As measured, TiN (Fm-3m) has a resistivity of 21.7 μΩ cm (fcc, 293 K). Within r2SCAN, rock-salt TiN is found to have a bulk resistivity at room temperature of 16.9 uOhm cm.

ScAlN2 [P4/mmm] (+1.2% uniaxial strain along [110]) was studied in LDA, where its electron effective mass equals 0.19 m_e.

Al2PSb [P-4m2] (-0.75% [001] uniaxial strain) was studied in PBE+D3, where its electron effective mass equals 0.21 m_e.

Within HSE06, cubic double perovskite WMgBa2O6 is found to have a calculated band gap Eg of 4.14 eV.

the vanadium zirconium carbide VZrC2 [R-3m] was studied in r2SCAN, where its ΔEf equals -0.72 eV per atom.

Measurements on VLaO4 (P21/c) find a volume of 13.91 Å³/atom (diffraction). Within PET-OMAD-S (machine-learned potential), tetragonal VLaO4 is found to have a cell volume per atom of 15.5 Å^3/atom.

the lithium aluminum gallium telluride Li2AlGaTe4 [I-4] was studied in PET-OMAD-S (machine-learned potential), where its incompressibility equals 28 GPa.

Within PBEsol, CaCu5-type Cu5La is found to have a density of electronic states g(E) within roughly 0.2 eV on either side of the Fermi level of 0.676 states/eV per atom, an arithmetic mean of the Voigt and Reuss shear moduli of 35.11 GPa, a Young's modulus (Voigt–Reuss–Hill average) of 95.39 GPa, an elastic constant C11 of 156.5 GPa, an elastic constant C12 of 83.45 GPa and an elastic constant C13 of 91.16 GPa.

As measured, BP (F-43m) has a smallest direct gap of 4.25 eV (film, photo- and electroreflectance). zinc-blende BP [F-43m] was studied in PBE0, where its calculated min. direct gap equals 5.112 eV.

Within SCAN, AuTa intermetallic [P4/mmm] is found to have a density of electronic states g(E) within roughly 0.2 eV on either side of the Fermi level of 0.576 states/eV per atom and an average Fermi velocity of 7.123 10⁵ m/s.

Within r2SCAN, C15 Zn2Zr (remark: doubtful) is found to have a bulk resistivity at room temperature of 89.1 uOhm cm.

Within PET-OMat-S (machine-learned potential), AgCuSn2 intermetallic [P-3m1] is found to have an elastic constant C44 of 24.13 GPa, a polycrystalline Poisson's ratio ν (Hill average) of 0.366, a longitudinal sound velocity vl (polycrystalline) of 3.248 km s⁻¹, a transverse sound velocity vt of the polycrystalline aggregate of 1.494 km s⁻¹ and a ΘD (elastic) of 179.6 K.

Within GLLB-SC, CaMg2Bi2 [P-3m1] (at 2 GPa) is found to have an electron effective mass of 0.31 m_e.

Within PBEsol, the lithium copper phosphide Li2CuP [P63/mmc] is found to have an elastic constant C33 of 98.95 GPa, an elastic constant C44 of 33.91 GPa, a polycrystalline Poisson's ratio ν (Hill average) of 0.201, a longitudinal sound velocity vl (polycrystalline) of 6.196 km s⁻¹, a transverse sound velocity vt of the polycrystalline aggregate of 3.789 km s⁻¹ and a ΘD (elastic) of 527.9 K.

Within PBE, ZnSiN2 [P3m1] (remark: without LO-TO splitting) is found to have a maximum zone-center phonon frequency (no LO-TO splitting) of 985 cm-1.

Within TPSS, the gallium aluminum nitride Ga2AlN3 [P3m1] is found to have a cell volume per atom of 11.3 Å^3/atom.